Computed values

TiPdPt [P63/mmc]; HSE06; theoretical E_g: 0.00 eV
Mg-Hg-Rh-Ni compound Mg2Hg2RhNi [#5]; HISS; theoretical E_g: 0.00 eV
defect chalcopyrite CdAl2Se4 [I-4], on the lattice of MgAl2Se4; HSE06; theoretical E_g: 3.14 eV [measured: unstrained CdAl2Se4 (I-4): band gap = 3.08 eV (13 K, optical energy gap)]
Pb2Ge2STe3 [#160], (0001) in-plane biaxial strain of +2.4%; mBJ; theoretical E_g: 1.07 eV